{"formula": "manganese ditelluride", "sg": "#63", "xc": "BEEF-vdW", "electronic density of states near the Fermi level (within about 0.4 eV) [states/eV per atom]": 0.310, "largest local magnetic moment (spin contribution) [Bohr magnetons]": 3.247, "experiment": "MnTe2 (Pa-3): ordered moment = 4.28 μB (for Mn, at 4 K)"}
{"formula": "Cu2CrS4", "case": "Cu-site Au in a sheet, 1 in 8", "xc": "HISS", "ionization potential [eV]": 6.15}
{"formula": "Ga3Al2N2As3", "sg": "#8", "case": "neutral Ga monovacancy (site 3 of 3), 40-atom cell, from the pure elements", "xc": "r2SCAN+D3(BJ)", "energy of formation [eV]": 2.29}
{"formula": "CuGa2Te4 (101)", "sg": "#121", "case": "10.3 Å film", "xc": "r2SCAN meta-GGA", "specific surface energy [J/m2]": 0.44}